Computed values

crystal; space group; experiment; method; remark; result
SnV16S24; P-1, No. 2; -; DFT (r2SCAN); -; "largest atom-resolved magnetic moment 1.79 μ_B; μ_0M_s 0.00 T"
CaMn2GaSiTe6; P31c, No. 159; -; DFT (r2SCAN); -; "largest atom-resolved magnetic moment 4.41 μ_B; μ_0M_s 0.33 T; spin polarization ratio at the Fermi energy (absolute value) 98 %; energy of the lowest non-ferromagnetic order relative to the ferromagnetic state 39.4 meV per magnetic atom"
YCr4C4; P42/nmc, No. 137; -; DFT (r2SCAN); -; "largest atom-resolved magnetic moment 2.16 μ_B; μ_0M_s 0.00 T; spin polarization ratio at the Fermi energy (absolute value) 0.00 %; energy of the lowest non-ferromagnetic order relative to the ferromagnetic state -159 meV per magnetic atom"
MnNi2Ag3; Fd-3m, No. 227; -; DFT (r2SCAN); -; "largest atom-resolved magnetic moment 3.54 μ_B; μ_0M_s 0.58 T; spin polarization ratio at the Fermi energy (absolute value) 9 %; energy of the lowest non-ferromagnetic order relative to the ferromagnetic state 34 meV per magnetic atom"
GaCr2RhO6; R3, No. 146; -; hybrid DFT (HSE06); -; "largest atom-resolved magnetic moment 2.45 μ_B; μ_0M_s 0.00 T; energy of the lowest non-ferromagnetic order relative to the ferromagnetic state -26 meV per magnetic atom"
nickel tungstate; I41md, No. 109; NiWO4 (P2/c): ordered moment = 2.25 μB (single crystal, for Ni, single-crystal neutron diffraction); r2SCAN+U; the magnetic order is undecided; "largest atom-resolved magnetic moment 1.69 μ_B; μ_0M_s 0.36 T; energy of the lowest non-ferromagnetic order relative to the ferromagnetic state 0.0 meV per magnetic atom"
Sr2BiCuTi2O9; Cc, No. 9; -; DFT (r2SCAN); -; "largest atom-resolved magnetic moment 0.93 μ_B; μ_0M_s 0.00 T; energy of the lowest non-ferromagnetic order relative to the ferromagnetic state -128.6 meV per magnetic atom"
AgNiAlCl6; R3, No. 146; -; DFT (r2SCAN); the magnetic order is undecided; "largest atom-resolved magnetic moment 1.61 μ_B; μ_0M_s 0.11 T; energy of the lowest non-ferromagnetic order relative to the ferromagnetic state 0.0 meV per magnetic atom"